DFT results

Formula & Space group & Case & Functional & Remark & Result & measured \\
\hline
marcasite-type osmium diphosphide & - & +1.6% uniaxial deformation along [010] & GGA-PBEsol & without LO-TO splitting & ω_max(Γ) 525 1/cm & - \\
yttrium scandate (YScO3) & P2/m & - & GGA-PBE & - & orientationally averaged effective hole mass (harmonic average) 0.907 m_e & - \\
ordered SnS0.5Se0.5 & P4/mmm & - & PET-OMat-S (machine-learned potential) & - & ΔH_f -0.4 eV atom⁻¹ & - \\
MgCu2-type ZrZn2 & - & - & r²SCAN & - & electronic DOS in a window of about ±0.2 eV centered on the Fermi energy 1.243 states/eV per atom; Hill shear modulus 61.33 GPa; VRH-averaged elastic modulus E 155.8 GPa; C11 193.6 GPa; C12 72.92 GPa; C44 62.00 GPa & - \\
dicopper oxide (Cu2O) & Pn-3m & (110) plane strained biaxially by -1.2% & rigid-ion Morse (force field) & without LO-TO splitting & ω_max(Γ) 721 1/cm & unstrained Cu2O (cuprite, Pn-3m): highest zone-centre phonon 605 cm⁻¹ (single crystal, infrared reflectance with Kramers-Kronig transformation) \\
Ti3MoSi3Ge & Pmm2 & - & DFT-LDA & - & electronic DOS in a window of about ±0.2 eV centered on the Fermi energy 0.603 states/eV per atom & - \\
MgLu2Ga & Fm-3m & on the lattice of MgLu2Al & MACE-MPA-0 (machine-learned potential) & - & Hill shear modulus 27.02 GPa; VRH-averaged elastic modulus E 69.04 GPa; C11 72.58 GPa; C12 41.26 GPa; C44 38.94 GPa; ν_H 0.277 & - \\
MgZr2O5 & Cmcm & - & GGA-PBEsol & - & ΔH_f -3.3 eV atom⁻¹ & - \\
phosphorus (P) & - & ultrathin sheet, under an in-plane biaxial strain of -0.8% & revPBE & - & CBM depth below vacuum 4.1 eV & - \\
tetragonal scheelite bismuth orthovanadate & - & +1.5% strain along [110], no Poisson relaxation & GGA-PBEsol & - & average nearest-neighbor distance ⟨d_NN⟩ 1.847 Å; shortest Bi–neighbor distance in the first coordination shell 2.429 Å; maximum distance from Bi to its first-shell neighbors 2.478 Å & - \\
ordered Ga0.5Al0.5N & P3m1 & (0001) plane strained biaxially by +2% & HSE06@PBE & - & calculated direct gap E_g,dir 3.672 eV & - \\
InGaAl2O6 & R3 & +1.5% uniaxial deformation along [11-20] & GGA-PBEsol & - & lattice parameter a 5.021 Å; c-axis length 13.30 Å; D_calc 5.683 g cm⁻³; average nearest-neighbor distance ⟨d_NN⟩ 1.913 Å; shortest Al–neighbor distance in the first coordination shell 1.871 Å; maximum distance from Al to its first-shell neighbors 2.011 Å & - \\
tetragonal tungsten disilicide & - & -2% uniaxial deformation along [001] & PET-OMat-S (machine-learned potential) & without LO-TO splitting & ω_max(Γ) 459 1/cm & WSi2 (I4/mmm): highest zone-centre phonon 450 cm⁻¹ (film, Raman scattering) \\
Au2Ag3Pd3In2 & Pm & Pm order with 29% unlike pairs & GGA-PBE & - & electronic DOS in a window of about ±0.2 eV centered on the Fermi energy 0.330 states/eV per atom & - \\
InGa3P4 & R3m & +0.8% biaxial strain in the (11-20) plane & r2SCAN+rVV10 & - & electron effective mass 0.14 m_e & - \\
Sn2Pt2S7Se & Cm & - & GGA-PBE & - & orientationally averaged effective hole mass (harmonic average) 0.760 m_e & - \\
ordered MgS0.5Te0.5 & P3m1 & - & GGA-PBE & - & average volume per atom 28 A^3/atom & - \\
ordered Mo0.5W0.5S2 & - & ultrathin sheet & GGA-PBE & - & calculated band gap 1.7 eV & - \\
Cs4SnPI3 & P-6m2 & +1% uniaxial deformation along [0001] & PBE+D3 & - & calculated band gap 0.0 eV & - \\
LiAgGa2S4 & I-42m & - & GGA-PBEsol & - & lowest q = 0 optical phonon frequency ν_opt (minus sign if imaginary) 60.01 1/cm & - \\
Ti3CN2 & Immm & - & GFN1-xTB (tight binding) & - & Hill shear modulus 118.0 GPa; VRH-averaged elastic modulus E 305.4 GPa; ν_H 0.294; v_L (polycrystal) 8.662 km/s; shear sound speed (polycrystalline) 4.676 km/s; elastic Debye temperature θ_D 735.9 K & - \\
HoAs & Fm-3m & - & MACE-MPA-0 (machine-learned potential) & - & average volume per atom 24 A^3/atom & volume 24.00 Å³/atom (diffraction) \\
Ga2Al3PSb4 & R3m & (0001) plane strained biaxially by -1% & r²SCAN & - & average volume per atom 27 A^3/atom & - \\
HInO2 & Pmn2_1 & - & HSE06@PBE & - & calculated band gap 3.8 eV & optical gap 3.7 eV (at an unstated temperature, by diffuse reflectance, on a powder) \\